compound, space group, system, theory, remark, result, observed
trigonal AlGa3P4, P3m1, shear strain of +3.6% between the [0001] and [1-100] directions, HSE06, -, calculated direct band gap 2.241 eV; strain-induced change in total energy 3.689 meV per atom; τ 1.603 GPa, -
LaAgMo2O8, I-4, -1.5% biaxial strain in the (001) plane, PBEsol, -, strain-induced change in total energy 2.788 meV per atom; mean in-plane stress (negative in compression) -2.241 GPa, -
CsNaCd2Sb2, P-3m1, -, HSE06, -, C33 24.34 GPa; C44 12.10 GPa; ν_VRH 0.248; longitudinal wave speed c_L in a polycrystal 2.933 km/s; v_t (polycrystal) 1.699 km/s; Debye temperature (elastic) 174.9 K, -
tetragonal HgMg4S5, I-4m2, -, PBEsol, -, average volume per atom 23.1 Å3/atom, -
orthorhombic HfMoTi2N4, Pmmm, -, PET-MAD-S 1.6 (machine-learned potential), -, lowest Γ-point phonon frequency excluding acoustic modes (imaginary reported as negative) -289.8 1/cm, -
trigonal erbium oxysulfide (Er2O2S), P-3m1, -, r²SCAN, -, average volume per atom 16.0 Å3/atom, -
KSrRhF6, P312, -, HSE06, -, average volume per atom 16.8 Å3/atom, -
tetragonal gallium niobate (GaNbO4), I-4, -, PBEsol, -, average volume per atom 24.9 Å3/atom, GaNbO4 (C2): volume 12.59 Å³/atom (diffraction)
tetragonal HfZr2TiO8, P-42m, -1% (100) biaxial strain, evGW@r2SCAN, -, calculated direct band gap 6.200 eV, -
tetragonal Ti2Co, I4/mcm, -, r²SCAN, -, average volume per atom 14.7 Å3/atom, Ti2Co (Fd-3m): volume 12.70 Å³/atom (diffraction)
rhombohedral Ca4Ga2Al, R-3m, -, r²SCAN, -, average DOS within approximately ±0.2 eV of the Fermi level 0.458 states/eV per atom, -
zinc-blende GaN, F-43m, +1.5% shear strain between [110] and [001], PBEsol, -, static dielectric constant κ 10.5, "unstrained GaN (zincblende, F-43m): static permittivity 9.4 (300 K)"
Ga4Al3N3Sb4, R3m, -, PET-OMAD-S (machine-learned potential), -, average volume per atom 20.1 Å3/atom, -
rhombohedral BeHg4S4Se, R3m, -, PBEsol, "doubtful: differences from other cells or methods may come from unequal k-meshes, smearings or other settings; without LO-TO splitting", maximum zone-center phonon frequency (no LO-TO splitting) 587 1/cm, -
orthorhombic NdRhIn2, Cmcm, -, PBEsol, -, density ρ 9.096 g/cc; mean nearest-neighbour (NN) spacing 2.747 Å; a 4.431 Å; cell parameter along the b axis 9.919 Å; lattice parameter c 7.921 Å; first-shell ⟨d⟩ at the Nd site 2.713 Å, "a = 4.425 Å (polycrystal, X-ray diffraction, on the paper's own axes)"
B2 AuMg, Pm-3m, +2.25% biaxial strain in the (001) plane, r2SCAN+SOC, -, average DOS within approximately ±0.2 eV of the Fermi level 0.276 states/eV per atom; Fermi velocity averaged over the Fermi surface 13.40 10⁵ m/s; strain-induced change in total energy 2.028 meV per atom; mean in-plane stress (negative in compression) 1.480 GPa, -
CrB-type YSi, Cmcm, "+1.6% uniaxial strain along [100], other dimensions held", HSE06, -, calculated E_g 0.00 eV, "unstrained YSi (Cmcm): band gap 0 eV (metallic, no gap)"
CaYC4, Cmmm, -, HSE06, -, calculated E_g 0.00 eV, -
monoclinic Bi2STeSe, P2/m, -, r2SCAN+rVV10, -, average nearest-neighbor distance at the 6-coordinate Bi site 2.967 Å, -
orthorhombic RuSbAs, Pmn21, -, PET-OMat-S (machine-learned potential), -, lowest Γ-point phonon frequency excluding acoustic modes (imaginary reported as negative) 94.70 1/cm, -
rhombohedral Sn2SiGe2, R3m, under an applied pressure of 8 GPa, PET-OMat-S (machine-learned potential), -, lowest Γ-point phonon frequency excluding acoustic modes (imaginary reported as negative) 11.30 1/cm, -
orthorhombic TiNb2TaC4, Pmm2, -, OFR2, -, average DOS within approximately ±0.2 eV of the Fermi level 0.345 states/eV per atom, -
trigonal Y3GaAl2N6, P3m1, -, LDA, doubtful, hole eff. mass (directional harmonic avg.) 2.456 m_e, -
monoclinic V3IrPt2, C2/m, -, rVV10, doubtful: it includes the strain energy of another functional's geometry, ΔE_f -0.50 eV per atom, -